Simulation summary

rhombohedral Al4C3 (R-3m), ε_biax = -1.5% in the (11-20) plane by SCAN+rVV10 -> volume 11 Å^3/atom; vs experimental value: unstrained Al4C3 (R-3m): volume 11.42 Å³/atom (diffraction)
trigonal H6LiNa2Rh (P-3m1), (0001) in-plane biaxial strain of +1.6%, no out-of-plane cell relaxation by HSE (remark: without LO-TO splitting) -> highest Γ-point phonon frequency 1928 1/cm
tetragonal CaGe2PdRh (I-4m2) by r²SCAN -> ρλ product along [001] 15.72 10⁻¹⁶ Ω m²
Ti2Pt (I4/mmm) by DFT-LDA -> volume 15 Å^3/atom
trigonal AsB3PSb (P3m1) by r²SCAN -> formation energy from the elements 0.0 eV per atom
tetragonal Ag2GeHgSe4 (I-42m) by optB88-vdW (remark: doubtful: it includes the strain energy of another functional's geometry) -> formation energy from the elements 0.0 eV per atom
orthorhombic ordered Sc0.5Al0.5N (Pmc21), under uniaxial strain of +0.75% in the [010] direction by PET-MAD-S 1.6 (machine-learned potential) (remark: doubtful: it relaxed to a cell whose proportions differ from the given one's by over 8%) -> E_strained − E_unstrained 0.342 meV/atom, longitudinal stress in uniaxial tension (+) or compression (−) 1.044 GPa
Heusler Co2MnSi (Fm-3m), ε_biax = +1% in the (001) plane by DFT-LDA -> calculated E_gap 0.0 eV; vs experimental value: unstrained Co2MnSi (full-Heusler, Fm-3m): band gap 0 eV (metallic, no gap)
hexagonal LaPtSn (P-6m2), ε_biax = -1.2% in the (11-20) plane by r²SCAN -> volume 25 Å^3/atom; vs experimental value: unstrained LaPtSn (Pnma): volume 23.63 Å³/atom (diffraction)
orthorhombic CsHIRb3Te (Imm2), strained +3% in shear between [100] and [010] by r²SCAN -> nearest-neighbor distance averaged over all atoms 3.208 Å, shortest bond length from Te to its first coordination sphere 3.608 Å, distance from tellurium to the furthest atom in its first coordination sphere 4.047 Å
α-Sn (Fd-3m) by GGA-PBEsol -> volume 35 Å^3/atom; vs experimental value: volume 34.19 Å³/atom (diffraction)
trigonal CMo3N3Zr (P3m1), at the lattice parameters of TiMo3CN3 by r²SCAN+SOC -> calculated E_gap 0.0 eV